Simulation summary

We ran GGA-PBEsol on Co2GeSi in P2_1 and found that its mean atomic volume is 11.2 Å³/atom.
When GaAl3(1 0 0) surface in P2_1/m (19.9 Å thick layer) is calculated with PBEsol+D3(BJ) (remark: doubtful: it includes the strain energy of another functional's geometry), the E_surf is 1.26 J/m².
When α-quartz GeO2 in P3221 is calculated with GGA-PBE, the mean atomic volume is 14.4 Å³/atom. When it is measured, the volume is 13.53 Å³/atom (diffraction).
We ran r²SCAN on TaW6 in I4/mmm and found that its electronic density of states near the Fermi level (within about 0.4 eV) is 0.362 states/eV per atom.
We ran SevenNet-l3i5 (machine-learned potential) on the (0001) surface of TaGe2 in P6222 (13.5 Å film) and found that its E_surf is 1.31 J/m².
We ran GGA-PBE on the (11-20) surface of wurtzite InSb in P63mc (9.4 Å film) and found that its electron affinity χ is 3.84 eV. When InSb (cubic, F-43m) is measured, the electron affinity is 4.59 eV.
When the neutral V_{S} defect (site 4 of 5) in Zn6S5Se in P3m1 (relative to the pure elements, supercell of 36 atoms) is calculated with GGA-PBEsol, the formation enthalpy is 3.83 eV.
We ran LDA on Ga substituting for Si in Ta2Si in Ibam (under -1% of biaxial strain in the (100) plane, 1 in 8) and found that its a-axis length is 6.032 Å, its lattice parameter b is 6.172 Å, its unit-cell edge length c is 4.959 Å, its mean dopant-site bond length (CN = 10) is 2.596 Å and its per-atom volume change ΔV/V0 is 0.321 %.